First-principles data

CdZn2HgTe4 (cadmium zinc mercury telluride) in I-4, tetragonal was studied in DFT-r2SCAN, where its computed electronic band gap equals 0.93 eV. Within r2SCAN+D3(BJ), Cl6InSb in C2/m, monoclinic is found to have a computed electronic band gap of 1.80 eV. Within DFT-HSE06, CsYS2 in P63/mmc is found to have a computed electronic band gap of 3.18 eV. gamma-molybdenum monocarbide ([1-100] axis strained uniaxially by +1%) was studied in DFT-HSE06, where its computed electronic band gap equals 0.00 eV. In the lab, unstrained MoC (phase not stated) shows a band gap of 0 eV (a metal, no gap). Sr8SnPbO12 (strontium tin lead oxide) in R-3, rhombohedral ([11-20] axis strained uniaxially by -2%) was studied in DFT-HSE06, where its computed electronic band gap equals 3.78 eV. InAlTe2 (indium aluminum telluride) in Cm, monoclinic ([100] axis strained uniaxially by +1.5%) was studied in M08-HX, where its computed electronic band gap equals 3.25 eV. tantala in C2/m, monoclinic (+2.4% strain along [001], no Poisson relaxation) was studied in DD-r2SCANH, where its computed electronic band gap equals 5.99 eV. Measurements on unstrained Ta2O5 (phase not stated) find a band gap of 3.85 eV (crystalline). Cs2SnBrCl3I2 in Amm2 was studied in GW (G0W0@HSE06), where its computed electronic band gap equals 3.48 eV. neptunium in P4/nmm, tetragonal was studied in DFT-HSE06, where its computed electronic band gap equals 0.00 eV. In the lab, it shows a band gap of 0 eV (β, metallic, no gap). hexagonal dichromium nitride was studied in LAK, where its computed electronic band gap equals 0.00 eV. When it is measured, the band gap is 0 eV (metallic, no gap). Within PBEsol+DMFT, CaCuFeGe2 (calcium copper iron germanide) in I-4m2, tetragonal (biaxial ε_∥ = -2.4%, (001) plane) (remark: not the ground state) is found to have a computed electronic band gap of 0.00 eV. Co2Ga2Hf2IrRh in P-4m2, tetragonal was studied in TPSS, where its computed electronic band gap equals 0.00 eV. the Mg-Zr-Au compound Mg2ZrAu in I4/mmm, tetragonal (at the lattice parameters of Mg2ZrCu) was studied in DFT-r2SCAN, where its computed electronic band gap equals 0.00 eV. Ga5P3As2 in C2 (+2.25% shear strain between [010] and [001]) was studied in M05-2X (remark: doubtful: the k-points may have missed a band edge, or a crossing of bands), where its computed electronic band gap equals 3.91 eV. Experimentally, unstrained GaAs0.4P0.6 (alloy, F-43m) has a band gap of 2.1 eV (300 K). rhombohedral BiFeO3 in R3c (+1.8% shear strain between [0001] and [11-20]) was studied in LC-ωPBE, where its computed electronic band gap equals 8.56 eV. N2NbO4Sr2Ta in P4cc, tetragonal was studied in DFT-HSE06, where its computed electronic band gap equals 2.73 eV. Within GFN1-xTB (tight binding), TaMo3Se8 (tantalum molybdenum selenide) in P-6m2, hexagonal (biaxial ε_∥ = +1.6%, (0001) plane) (remark: doubtful: it relaxed to a cell whose proportions differ from the given one's by over 8%) is found to have a computed electronic band gap of 0.00 eV. GaAlAs2 in P-4m2 was studied in HSE03, where its computed electronic band gap equals 1.83 eV. Fe3Pt12Al in P4/mmm (+1.5% biaxial strain in the (001) plane) was studied in DFT-HSE06, where its computed electronic band gap equals 0.00 eV. Cd2Zn2SeTe3 in Fmm2 was studied in DFT-HSE06, where its computed electronic band gap equals 1.62 eV. Within HISS, CoSnF6 (cobalt tin fluoride) in I4/m, tetragonal (ferromagnetic (101) planes stacked antiferromagnetically) (remark: doubtful: the cells may differ in a second way, such as a distortion that only some of them made, so their differences needn't come from the stated change) is found to have a computed electronic band gap of 5.16 eV. Within DFT (LDA), zinc thiogallate in P-3m1, trigonal (pressure: 8 GPa) is found to have a computed electronic band gap of 0.91 eV. Within DFT-r2SCAN, BeHg2SeTe2 in Cm, monoclinic (remark: doubtful: the gap is so narrow that the bands may be crossed or inverted) is found to have a computed electronic band gap of 0.14 eV. copper indium telluride in Pmn2_1, orthorhombic (biaxial ε_∥ = -3%, (001) plane) was studied in r2SCAN+D4, where its computed electronic band gap equals 0.00 eV. Measurements on unstrained CuInTe2 (I-42d) find a band gap of 1.06 eV. 4H-Ag in P63/mmc (+2% uniaxial strain along [11-20]) was studied in DFT-HSE06, where its computed electronic band gap equals 0.00 eV. Experimentally, unstrained Ag (Fm-3m) has a band gap of 0 eV (a metal, no gap). AsIn4PSb2 in I-4, tetragonal (under +0.75% shear between [001] and [110]) was studied in DFT-PBEsol, where its computed electronic band gap equals 0.00 eV. MgLa2SiO6 in R-3 (-3.6% biaxial strain in the (0001) plane, other dimensions held) was studied in PBEsol0, where its computed electronic band gap equals 5.88 eV. Lu2Br5 in P21/m was studied in HSE06+D3(BJ), where its computed electronic band gap equals 0.00 eV. molybdenum(IV) oxybromide in C2/m, monoclinic (biaxial ε_∥ = +1.2%, (100) plane) was studied in SG4, where its computed electronic band gap equals 0.00 eV. LiTlTiF6 (lithium thallium titanium fluoride) in P312, trigonal (biaxial ε_∥ = -1.5%, (0001) plane) was studied in DFT-HSE06, where its computed electronic band gap equals 5.17 eV. Within DFT-HSE06, AlAs3Ga3P in P3m1, trigonal (under biaxial strain of +2% in the (10-10) plane, other dimensions fixed) is found to have a computed electronic band gap of 1.50 eV. BrFPb in Cmcm, orthorhombic (initial space group Cmcm) was studied in LAK, where its computed electronic band gap equals 3.54 eV.